DFT results

## ZrPbO3 (Imma)
MACE-MPA-0 (machine-learned potential) results
cell volume per atom: 14.6 Å³ per atom
experiment: ZrPbO3 (Pbam): volume = 14.25 Å³/atom (300 K, diffraction)

## TeS2 (R-3m), -1% biaxial strain parallel to (0001)
PET-OMAD-S+D3(BJ) (machine-learned potential) results
remark: doubtful: it relaxed to a cell whose proportions differ from the given one's by over 8%
cell volume per atom: 22.3 Å³ per atom

## hexagonal NbB2, +0.8% biaxial strain parallel to (10-10)
DFT (r2SCAN) results
cell volume per atom: 9.3 Å³ per atom

## AlPt3Sc2 (R-3m)
rMS-RPBEl results
cell volume per atom: 16.9 Å³ per atom

## Ta3N5 (Cmcm), +1.5% biaxial strain parallel to (010)
DFT (r2SCAN) results
cell volume per atom: 13.0 Å³ per atom
experiment: unstrained Ta3N5 (Cmcm): volume = 12.73 Å³/atom (diffraction)

## GeS (P2_1/m)
vdW-DF3-opt2 results
cell volume per atom: 23.9 Å³ per atom
experiment: GeS (Pnma): volume = 20.54 Å³/atom (diffraction)

## BaNbRhAs2 (I-4m2)
MACE-MPA-0 (machine-learned potential) results
cell volume per atom: 23.4 Å³ per atom

## Ti2LaGe4 (I4/mmm)
PET-OMat-S (machine-learned potential) results
cell volume per atom: 18.8 Å³ per atom

## MgCs2I4 (I4/mmm)
r2SCAN+D3(BJ)-ATM results
cell volume per atom: 45.7 Å³ per atom

## Ca2PCl (R-3m)
optB88-vdW results
cell volume per atom: 25.4 Å³ per atom

## orthorhombic LaInO3 (Pnma), -2.25% uniaxial strain along [100]
mBEEF results
cell volume per atom: 14.0 Å³ per atom
experiment: unstrained LaInO3 (Pnma): volume = 13.97 Å³/atom (295 K, diffraction)

## Hg3BeS2Se2 (Fmm2), +2% biaxial strain parallel to (001)
TM results
cell volume per atom: 24.0 Å³ per atom